Computed values

Crystal & Symmetry & Case & observed & Method & Calculated E_g^dir [eV] \\
\hline
Ba4Y3LuO10 & Cm & - & - & DSH+SOC & 5.569 \\
GaAl3N4 & R-3m & -3% biaxial strain in the (0001) plane, other dimensions held & Al0.75Ga0.25N (alloy, wurtzite, P63mc): band gap 5.25 eV (film, 300 K, deep-UV photoluminescence) & TPSS & 4.501 \\